DFT results

- xenotime yttrium orthophosphate (space group I41/amd, no. 141), (110)-oriented surface, thickness t = 7.3 Å: PBE0 calculated direct band gap 7.030 eV; vs lab value: bulk YPO4 (I41/amd): optical gap = 8.55 eV (powder, 7 K, exciton peak in VUV luminescence excitation spectrum)
- B4N3P (space group R-3m, no. 166): HSE06@PBE calculated direct band gap 3.947 eV
- anatase hafnium dioxide, (001)-oriented surface, thickness t = 5.3 Å: r2SCAN calculated direct band gap 4.443 eV; vs lab value: bulk HfO2 (monoclinic, P21/c): smallest direct gap = 5.61 eV (powder, 300 K, diffuse reflectance)
- ordered AlSe0.5S0.5 (space group P-3m1, no. 164): HSE06@PBE calculated direct band gap 3.134 eV
- ordered GeS0.75Se1.25 (space group C2, no. 5), (100)-oriented surface, thickness t = 10.2 Å: PBE calculated direct band gap 1.315 eV
- InAlS3 (space group R3c, no. 161), (11-20)-oriented surface, thickness t = 12.7 Å: PBE calculated direct band gap 1.460 eV
- tetragonal scheelite bismuth orthovanadate, (001)-oriented surface, thickness t = 11.6 Å: HSE03 calculated direct band gap 3.115 eV
- SnBiSbTe4 (space group R3m, no. 160): PBE calculated direct band gap 0.231 eV
- Ga2AlPAs2 (space group Cm, no. 8), (010)-oriented surface, thickness t = 5.9 Å: PBEsol calculated direct band gap 0.710 eV
- BN (space group P-6m2), sheet, 3 layers: MS2 calculated direct band gap 5.030 eV; vs lab value: BN (hexagonal (layered), P63/mmc): smallest direct gap = 6.42 eV (film, 300 K, photocurrent excitation spectroscopy)
- barium tritelluride (BaTe3) (space group P-421m, no. 113), (100)-oriented surface, thickness t = 11.9 Å: PBEsol calculated direct band gap 0.974 eV
- In5AsSb4 (space group I-4m2), (100) surface, 9.3 Å film: PBE calculated direct band gap 0.581 eV
- β-TaNO (space group P21/c, no. 14), (001)-oriented surface, thickness t = 7.7 Å: PBE0@PBE calculated direct band gap 3.874 eV; vs lab value: bulk TaNO (P21/c): smallest direct gap = 2.67 eV (powder, optical)
- GeSSe (space group P3m1, no. 156), 2D form, 1L: HSE06 calculated direct band gap 1.438 eV
- ordered InP0.5Sb0.5, thin film exposing the (11-20) face, thickness ≈ 9 Å, indexed as {110} in the underlying cubic cell, As substituted for the outermost Sb: HSE06 calculated direct band gap 1.534 eV
- Si3H (space group P-3m1, no. 164): HSE06@PBE calculated direct band gap 2.049 eV